Crystal, Symmetry, Case, Method, Computed minimum direct band gap [eV], observed
nitrogen, P6₃/mmc, +3% axial strain in the [112̄0] direction, r2SCAN+rVV10, 7.264, "N2 (Pa-3): optical gap = 8.5 eV (film, 6 K, VUV absorption)"
Al₂Te₂ClBr, Cm, -, rSCAN, 2.753, -